Compound; Symmetry; Theory; Result; lab value
KBiP2S6; P2_1; GGA-PBE; volume 26.2 Å³/atom; volume 24.25 Å³/atom (293 K, diffraction)
Rb4BiSbCl12; R-3; r2SCAN+rVV10; net magnetic moment 0.00 μB/atom; -
CsCd2Se3; P2_1; r2SCAN+rVV10; mass that the first step takes up as O2 6.9 %; -
Th3Mn2Co2Si4; Immm; r²SCAN; "density 8.43 g/cm³; energy above competing phases 8 meV/atom; cohesive energy 5.41 eV/atom; states at Fermi level 0.65 per eV per atom"; -
KHgAu(CN)3; C2/m; r2SCAN+rVV10; "density 5.11 g/cm³; energy above competing phases 290 meV/atom; cohesive energy 4.68 eV/atom"; -
BaMg2P2; I4/mmm; LAK; volume 24.3 Å³/atom; -
hematite (iron sesquioxide); -; r2SCANh; theoretical band gap 2.86 eV; band gap 2.1 eV (hematite, n-type)
Ti2PdCu; Pmmn; GGA-PBE; net magnetic moment 0.00 μB/atom; -